Simulation summary

formula & symmetry & system & functional & remark & result & experiment \\
\hline
chalcopyrite copper indium diselenide & I-42d & +1.6% uniaxial strain along [110], other dimensions held & r2SCAN+D3(BJ)-ATM & - & calculated band gap 0.00 eV & unstrained CuInSe2 (I-42d): band gap 1.04 eV (298 K) \\
Co2 Mn1 Sn1 & Fm-3m & +3% biaxial strain in the (001) plane & HSE06 & doubtful & volume 15.5 Å³ per atom & unstrained Co2 Mn1 Sn1 (Fm-3m): volume 13.57 Å³/atom (diffraction) \\
K2 Pt1 S1 Se1 & C2/c & - & LDA & - & volume 23.8 Å³ per atom & - \\
F1 H2 K2 Rb1 & I4/mmm & +1.5% biaxial strain in the (001) plane & PBEsol & - & static dielectric constant 8.3 & - \\
AsOBr & P4/nmm & - & HSE06+D3(BJ) & - & volume 16.8 Å³ per atom & - \\
Ga4 Ge4 S1 Te3 & Pm & - & rVV10 & - & mean distance from Te to its 3 nearest neighbours 2.708 Å; mean distance from S to its 3 nearest neighbours 2.464 Å & - \\
Cd1 Mg1 Te6 Zn4 & P3m1 & - & PBEsol & - & calculated band gap 0.95 eV & - \\
Co1 Cu7 & Fmmm & - & HSE06 & - & volume 12.1 Å³ per atom & - \\
Al1 Cu2 Ti1 & Fm-3m & +1.6% biaxial strain in the (001) plane, other dimensions held & LDA & - & lowest optical phonon at the zone centre (negative if imaginary) 135.4 cm⁻¹ & - \\
La3SbBiAs & C2/c & at 1 GPa & r2SCAN & - & volume 33.4 Å³ per atom & - \\
Lu2 O5 Ti1 & C2/c & - & PBEsol & without LO-TO splitting & highest zone-center phonon frequency 706 cm⁻¹ & - \\
Al3 Pd2 Y1 & P6/mmm & +3% biaxial strain in the (10-10) plane & r2SCAN+SOC & - & density of states within about 0.2 eV of the Fermi level 0.390 states/eV per atom; energy relative to the unstrained cell 23.65 meV/atom; mean in-plane stress, positive in tension 6.876 GPa & - \\
Ca1 Mg2 S3 & P-3m1 & - & PBEsol & - & formation energy -1.71 eV per atom & - \\
Al1 Fe6 Ga1 Si4 & I4/mmm & +3% uniaxial strain along [001], other dimensions held & PET-MAD-S 1.6 (machine-learned potential) & - & energy relative to the unstrained cell 10.57 meV/atom; uniaxial stress, positive in tension 10.07 GPa & - \\
Fe2 I1 K1 O6 & R3 & - & PBEsol & doubtful & hole mass (harmonic mean over directions) 2.078 m_e & - \\
Ca1 Se3 Sn2 & P-3m1 & - & PBEsol & - & calculated band gap 0.18 eV & - \\
Ag1 Cu7 & P4/mmm & - & vdW-DF-cx & doubtful: it includes the strain energy of another functional's geometry & formation energy 0.05 eV per atom & - \\
V5Ni & P2/m & - & HISS & without LO-TO splitting & highest zone-center phonon frequency 324 cm⁻¹ & - \\
Be1 Hg2 S3 & Imm2 & - & HSE06 & - & calculated smallest direct gap 1.488 eV & - \\
Al4 Au1 Cu3 & P4/mmm & - & PET-OMat-S (machine-learned potential) & doubtful: it relaxed to a cell whose proportions differ from the given one's by over 8% & lowest optical phonon at the zone centre (negative if imaginary) 11.77 cm⁻¹ & - \\
ordered ZnS0.6Te0.4 & C2 & +3% uniaxial strain along [010] & r2SCAN & - & energy relative to the unstrained cell 3.479 meV/atom; uniaxial stress, positive in tension 1.681 GPa & - \\
Ag4 Al3 In1 Mg2 Sr2 & Cm & - & HSE06 & - & calculated band gap 0.00 eV & - \\
γ'-molybdenum monocarbide & - & - & PBEsol & - & lowest optical phonon at the zone centre (negative if imaginary) 151.1 cm⁻¹ & - \\
aluminum nitride & F-43m & -0.5% uniaxial strain along [111] & r2SCAN & - & energy relative to the unstrained cell 0.419 meV/atom; uniaxial stress, positive in tension -2.282 GPa & - \\
Ca1 Ir1 Zn1 & Imma & - & optB86b-vdW & - & calculated band gap 0.00 eV & - \\
Cu3 Sn4 & C2/m & - & PET-OMat-S (machine-learned potential) & - & lowest optical phonon at the zone centre (negative if imaginary) 49.91 cm⁻¹ & - \\
hexagonal germania & - & -0.8% uniaxial strain along [1-100] & MACE-MPA-0+D3(BJ) (machine-learned potential) & - & energy relative to the unstrained cell 0.158 meV/atom; uniaxial stress, positive in tension -0.463 GPa & - \\
Ag2 Cl2 Cs1 I1 & P21/m & - & MACE-MPA-0 (machine-learned potential) & - & bulk modulus 8 GPa & - \\
scheelite-type calcium molybdate & - & - & HSE06+BSE & - & binding energy of the lowest direct exciton 1.368 eV; energy of the lowest bright exciton 3.812 eV; refractive index at 589 nm with excitons 2.110 & refractive index 1.974 (powellite, tetragonal, at 589 nm) \\
Al1 B3 Bi2 P2 & Cmm2 & - & WC & - & density of states within about 0.2 eV of the Fermi level 0.316 states/eV per atom & - \\
Be3 Hg1 S2 Se2 & Pmm2 & +1.6% biaxial strain in the (001) plane, other dimensions held & r2SCAN & - & lowest optical phonon at the zone centre (negative if imaginary) 30.53 cm⁻¹; mean electronic relative permittivity 6.255; long-wavelength refractive index (mean over directions) 2.501 & - \\
Al1 Cu1 Ru2 & P4mm & - & PBEsol & - & lowest optical phonon at the zone centre (negative if imaginary) 158.7 cm⁻¹; resistivity from phonons at 300 K (in the basal plane) 34.90 μΩ cm; resistivity from phonons at 300 K (along c) 61.90 μΩ cm; electron-phonon coupling constant λ 0.337; electrons' mean free path at 300 K 7.119 nm & - \\